According to r2SCAN+U, WTc2O6 (P42/mnm) has a volume of 11.3 Å³/atom. At the r²SCAN level, ScMnNi (Imma) shows a volume of 15.0 Å³/atom. At the r²SCAN level, YCo3Ti2N4 (R-3m) shows a volume of 11.5 Å³/atom. At the r2SCAN+U level, tetragonal spinel manganese(II,III) oxide shows a volume of 11.3 Å³/atom. When it is measured, the volume is 11.16 Å³/atom (diffraction). At the r²SCAN level, MnFe (P4/nmm) shows a volume of 12.9 Å³/atom. At the r2SCAN+rVV10 level, Y3RuSb6 (P21) shows a volume of 26.7 Å³/atom. At the r2SCAN+U+rVV10 level, AgCrF7 (P21/m) shows a volume of 13.9 Å³/atom. At the r2SCAN+rVV10 level, Bi4O5S (Pbcn) shows a volume of 17.9 Å³/atom. According to r2SCAN+U, KSrCl3 (Pnma) (no spin) has a volume of 31.7 Å³/atom. At the r2SCAN+rVV10 level, YCu5S4 (P-31m) shows a volume of 16.6 Å³/atom. According to r²SCAN, ZrNbSi2 (P-6m2) has a volume of 18.1 Å³/atom. At the r²SCAN level, NaBaPoBr (P4/nmm) shows a volume of 36.2 Å³/atom. At the r²SCAN level, GdCo2Ga2 (I4/mmm) shows a volume of 16.3 Å³/atom. According to r²SCAN, Sr3WCr2MnCu2 (P-3m1) has a volume of 26.5 Å³/atom. At the r²SCAN level, ZnGeSiO5 (P1) shows a volume of 11.3 Å³/atom. According to r2SCAN+U, Mg2Fe3SbO9 (P63/mcm) has a volume of 11.0 Å³/atom. At the r²SCAN level, CaAlSbO4 (P21/c) shows a volume of 14.4 Å³/atom. According to r2SCAN+U, LiV2F6 (P42/mnm) has a volume of 11.2 Å³/atom. According to r2SCAN+rVV10, MoTe (Cmcm) has a volume of 27.9 Å³/atom. According to r²SCAN, Th3Mn9Fe2B4 (P6/mmm) has a volume of 14.0 Å³/atom. At the r²SCAN level, CdFe2Te4 (I-4) shows a volume of 31.9 Å³/atom. At the HSE level, KYbZnTa2N5 (Cc) shows a volume of 15.7 Å³/atom. According to r2SCAN+U+rVV10, Ti2O3(NO3)2 (C2/m) has a volume of 13.6 Å³/atom. According to r2SCAN+rVV10, CuZn2GaS4 (I-4) (no spin) has a volume of 18.8 Å³/atom. When CuZn2GaS4 (I-42m) is measured, the volume is 19.03 Å³/atom (299 K, diffraction). According to r2SCAN+rVV10, GeTa2Te6 (C2/m) (no spin) has a volume of 27.0 Å³/atom. At the r2SCAN+rVV10 level, LiCuMgSnSe4 (I-4) shows a volume of 24.4 Å³/atom. At the r2SCAN+rVV10 level, LaW2As5 (P21/m) shows a volume of 21.4 Å³/atom. According to r2SCAN+rVV10, Ta2Se5 (R-3m) has a volume of 22.3 Å³/atom. At the r²SCAN level, V9Os3Ir2B22 (P-6m2) shows a volume of 8.6 Å³/atom. At the r2SCAN+rVV10 level, Mg2SnPBr3 (P-3m1) shows a volume of 25.1 Å³/atom. At the r2SCAN+rVV10 level, Si5B24 (P1) shows a volume of 9.8 Å³/atom. At the r2SCAN+rVV10 level, In27As24S4 (R3) shows a volume of 28.2 Å³/atom.